Simulation summary

With SevenNet-l3i5 (machine-learned potential), we obtain for Ru6TaHf2Sc3 (space group Cmmm) a volume of 16 Å³ per atom.

With MEAM (force field), we obtain for CrMn3Ni2 (space group Amm2) (+0.8% biaxial strain in the (001) plane) a volume of 12 Å³ per atom.

With MACE-MPA-0 (machine-learned potential), we obtain for BaFe2SnO6 (space group P4/mmm) a volume of 13 Å³ per atom.

With r²SCAN, we obtain for NbTi5 (space group Amm2) (-3% axial strain in the [001] direction) a volume of 17 Å³ per atom.

Calculations on Sb3InTe6 (space group R3m) with r2SCAN+D3(BJ) yield a volume of 32 Å³ per atom.

With r²SCAN, we obtain for Si3Mo2C2N3 (space group R3m) (at 16 GPa) a volume of 8 Å³ per atom.

With PBEsol, we obtain for CrTiCl5 (space group Immm) a volume of 24 Å³ per atom.

With PBEsol, we obtain for AgCaSrN (space group Cmcm) a volume of 22 Å³ per atom.

With PBEsol, we obtain for WSrF6 (space group R-3m) a volume of 14 Å³ per atom.

Calculations on AgIr3Ti8 (space group P4/mmm) with PBEsol yield a volume of 15 Å³ per atom.

With r²SCAN, we obtain for hexagonal close-packed ruthenium ((0001) plane strained biaxially by +0.8%) a volume of 14 Å³ per atom. Measurements on unstrained Ru (P63/mmc) find a volume of 13.55 Å³/atom (diffraction).

With PBEsol, we obtain for Mn3FeIr12 (space group Im-3m) a volume of 13 Å³ per atom.